Simulation summary

KSnSb (P6_3mc) / DFT-r2SCAN / volume 37 Å3/atom [experimental value: volume = 35.89 Å³/atom (diffraction)]
Li2AgBi (F-43m) / PET-OMat-S (machine-learned potential) / volume 20 Å3/atom [experimental value: volume = 19.10 Å³/atom (diffraction)]
Nb6IrAu (P-4m2), superlattice with a 2 + 2 repeat / DFT-PBE / volume 18 Å3/atom
CsMgBr3 (P63/mmc) / DFT-PBEsol / volume 32 Å3/atom
PdPtGeSi (Pm), 1 + 1 superlattice / MACE-MPA-0 (machine-learned potential) / volume 16 Å3/atom
ordered Cs0.25K0.25Na0.5Au (Pmmm), superlattice with a 2 + 2 repeat / DFT-PBE / volume 29 Å3/atom
DyIr3B2 (P6/mmm) / PET-OMat-S (machine-learned potential) / volume 14 Å3/atom
ordered TiTa0.5Nb0.5SiGe (Pmm2), superlattice with a 1 + 1 repeat / AM05 / volume 16 Å3/atom